Ba2PrSbO6 (Fm-3m): calculated and measured properties

Lattice constant a. Calculations give 8.55 Å with GGA-PBEsol. In the lab it is 8.604 Å (295 K, powder X-ray diffraction).

Density. Calculations give 6.52 g/cm³ with r²SCAN and 6.729 g/cm³ with GGA-PBEsol. Experiment gives 6.676 g/cm³.